{"compound": "Ga3Ta", "space_group": "Fmmm", "method": "DFT (r2SCAN)", "volume [Å³ per atom]": 15.6, "experiment": "Ga3Ta (I4/mmm): volume = 16.05 Å³/atom (diffraction)"}
{"compound": "BaPt2ScZn", "space_group": "I-4m2", "method": "HISS", "volume [Å³ per atom]": 22.5}
{"compound": "CIn2LaRu2", "space_group": "P4/mmm", "method": "r2SCAN-L", "remark": "doubtful: it includes the strain energy of another functional's geometry", "E_form [eV per atom]": -0.21}
{"compound": "BHf", "space_group": "Cmcm", "method": "DFT (r2SCAN)", "crystal density [g/cm3]": 12.18, "mean nearest-neighbour distance [Å]": 2.209, "unit-cell parameter a [Å]": 3.507, "lattice parameter b [Å]": 9.136, "unit-cell parameter c [Å]": 3.222, "average distance from the Hf site to its 7 nearest neighbors [Å]": 2.548, "experiment": "BHf (cubic, Fm-3m): density = 12.8 g/cm³ (theoretical density)"}
{"compound": "As2GaIn4N3", "space_group": "R3m", "method": "hybrid DFT (HSE06)", "volume [Å³ per atom]": 19.1}
{"compound": "CuIn2Ti2Zr", "space_group": "I4/mmm", "method": "DFT (r2SCAN)", "remark": "without LO-TO splitting", "ω_max(Γ) [cm^-1]": 252}
{"compound": "As3Ga6P2Sb", "space_group": "P-4m2", "system": "(001) in-plane biaxial strain of +1%", "method": "DFT (r2SCAN)", "computed band-gap energy [eV]": 0.87}
{"compound": "scheelite-type O4SiZr", "system": "(001) in-plane biaxial strain of +2.4%", "method": "hybrid DFT (HSE06)", "strain along the (001) plane normal [%]": -2.118}
{"compound": "Si2TiZr", "space_group": "Pmn2_1", "method": "LAK", "density of states within about 0.2 eV of the Fermi energy [states/eV per atom]": 0.258}
{"compound": "As4Pd4Zr3", "space_group": "I-42m", "method": "DFT (PBEsol)", "computed band-gap energy [eV]": 0.57}
{"compound": "Mg2O4Si", "space_group": "Cmc2_1", "method": "DFT (r2SCAN)", "remark": "without LO-TO splitting", "ω_max(Γ) [cm^-1]": 899, "experiment": "Mg2O4Si (spinel, Fd-3m): highest zone-centre phonon = 837 cm⁻¹ (powder, micro-Raman)"}
{"compound": "IMgNSr", "space_group": "P-3m1", "method": "DFT (PBEsol)", "bulk modulus B [GPa]": 56}
{"compound": "Ba3BeN2S", "space_group": "P4/mmm", "method": "MACE-MPA-0 (machine-learned potential)", "remark": "without LO-TO splitting", "ω_max(Γ) [cm^-1]": 1156}
{"compound": "AuInY", "space_group": "P-62m", "method": "r2SCAN+rVV10+SOC", "computed band-gap energy [eV]": 0.00}
{"compound": "InN2Sc", "space_group": "C2/m", "method": "DFT (r2SCAN)", "remark": "doubtful", "direction-averaged hole mass m_h (harmonic mean) [m_e]": 0.610}
{"compound": "Ca2MgPAs", "space_group": "Cmc21", "method": "DFT-LDA", "computed band-gap energy [eV]": 1.18}
{"compound": "GaMoO4", "space_group": "Cmmm", "method": "DFT (PBEsol)", "E_form [eV per atom]": -1.93}
{"compound": "Pt5Rh", "space_group": "C2/m", "system": "under uniaxial strain of +3.6% in the [100] direction, other dimensions fixed", "method": "HSEsol", "density of states within about 0.2 eV of the Fermi energy [states/eV per atom]": 1.307, "E(ε) − E(0) [meV per atom]": 20.75, "uniaxial stress (tension positive) [GPa]": 11.68}
{"compound": "AlCo2La2", "space_group": "Immm", "method": "DFT (PBEsol)", "volume [Å³ per atom]": 19.6}
{"compound": "CaGeZn", "space_group": "F-43m", "method": "hybrid DFT (HSE06)", "volume [Å³ per atom]": 22.0}
{"compound": "AlB2GaN4", "space_group": "R3m", "method": "PET-OMAD-S (machine-learned potential)", "bulk modulus B [GPa]": 249}
{"compound": "NbS4W", "space_group": "C2/m", "method": "r2SCAN+rVV10", "average distance from the S site to its 3 nearest neighbors [Å]": 2.446}
{"compound": "SrAg2P2", "space_group": "I4/mmm", "method": "hybrid DFT (HSE06)", "remark": "doubtful: it includes the strain energy of another functional's geometry", "E_form [eV per atom]": -0.48}
{"compound": "BiBr6CsLi2", "space_group": "R-3", "system": "+1% biaxial strain in (10-10), no Poisson relaxation", "method": "DFT (PBEsol)", "static k value": 9.1}